Calculated properties

Cu₂InGaO₄ (space group No. 164), -2% (101̄0) biaxial strain by PET-MAD-S 1.6 (machine-learned potential) → energy relative to the unstrained cell 10.05 meV/atom, mean in-plane stress, positive in tension -6.639 GPa
ordered Ge₁.₅Si₁.₅N₄ (space group No. 166), (0001) in-plane biaxial strain of +1.5%, no out-of-plane cell relaxation by GGA-PBE (remark: doubtful) → energy relative to the unstrained cell 8.096 meV/atom
CsLiMoS₄ (space group No. 216) by r²SCAN → lattice constant a 10.41 Å, density 2.140 g/cm³, mean distance to the nearest neighbour 2.507 Å
AuCuSnBi (space group No. 10), uniaxially strained by +1.6% along [010], zero transverse strain by GGA-PBE (remark: doubtful) → uniaxial stress, positive in tension 1.483 GPa
1T-TiSe₂, -1.6% (0001) biaxial strain by LDA (remark: without LO-TO splitting) → highest zone-center phonon frequency 324 cm-1
PbHfO₂S (space group No. 123), external pressure of 10 GPa by HSE06@PBE → calculated band gap 1.81 eV
BaHg₂P₂ (space group No. 164) by GGA-PBEsol → lowest optical phonon at the zone centre (negative if imaginary) 43.30 cm⁻¹
Ge₂WO₅ (space group No. 12) by HSE06@PBE → calculated smallest direct gap 4.076 eV
BaSrZr₂O₆ (space group No. 65) by HSE → calculated smallest direct gap 4.932 eV
ZrTiPd2Si4 (space group Pm), +2% biaxial strain in the (100) plane by GGA-PBEsol → density of states within about 0.2 eV of the Fermi level 0.304 states/eV per atom, energy relative to the unstrained cell 5.658 meV/atom, mean in-plane stress, positive in tension 3.001 GPa
CoPd (space group No. 25), FM ordering by SCAN → density of states within about 0.2 eV of the Fermi level 0.798 states/eV per atom, spin polarisation near the Fermi level -68.95 %, largest spin moment on one atom 2.100 μB; vs measured: Co0.5Pd0.5 (alloy, Fm-3m): ordered moment 1.97 μB (for Co, magnetic diffuse neutron scattering)
NbSe2, sheet, +2.4% biaxial strain in its plane by MACE-MPA-0 (machine-learned potential) → lowest optical phonon at the zone centre (negative if imaginary) 108.3 cm⁻¹
PTaC₂ (space group No. 160) by r2SCAN+rVV10+SOC (remark: doubtful: it includes the strain energy of another functional's geometry) → formation energy 0.30 eV/atom
YCN (space group No. 12) by LDA → calculated smallest direct gap 1.180 eV
HfSnO4 (space group Cmmm), -1% biaxial strain in the (001) plane by GW (G₀W₀@PBE) → calculated smallest direct gap 4.050 eV
LaYAl₂O₆ (space group No. 44) by GGA-PBEsol → formation energy -3.44 eV/atom
In₃Tl₂AlSb₆ (space group No. 21) by SevenNet-0 (machine-learned potential) → bulk modulus 37 GPa
ordered Hf₀.₅Ti₀.₅N (space group No. 187) by r²SCAN (remark: doubtful) → mean Fermi velocity 4.222 10⁵ m/s
ScRuP (space group No. 189), (0001) in-plane biaxial strain of +2%, no out-of-plane cell relaxation by PET-OMAD-S (machine-learned potential) → energy relative to the unstrained cell 14.73 meV/atom, mean in-plane stress, positive in tension 7.716 GPa
norsethite BaMgC₂O₆ (space group No. 166) by r²SCAN → hole mass (harmonic mean over directions) 1.860 m_e
orthorhombic YbH₂, uniaxially strained by +2% along [100], zero transverse strain by GGA-PBEsol (remark: doubtful) → uniaxial stress, positive in tension 1.641 GPa
cubic K₂SnBr₆ (space group No. 225), cell parameters taken from K₂SeBr₆ by r²SCAN → calculated band gap 1.52 eV
TiPtSi (space group F-43m) by PET-OMat-S+D3(BJ) (machine-learned potential) → shear modulus (Hill average) 74.07 GPa, Young's modulus (Hill average) 194.2 GPa, elastic constant C11 242.6 GPa, elastic constant C12 135.8 GPa, elastic constant C44 92.16 GPa, Poisson's ratio (Hill average) 0.311
Ru₅Ni₃Ag₂ (space group No. 65) by RPBE → calculated band gap 0.00 eV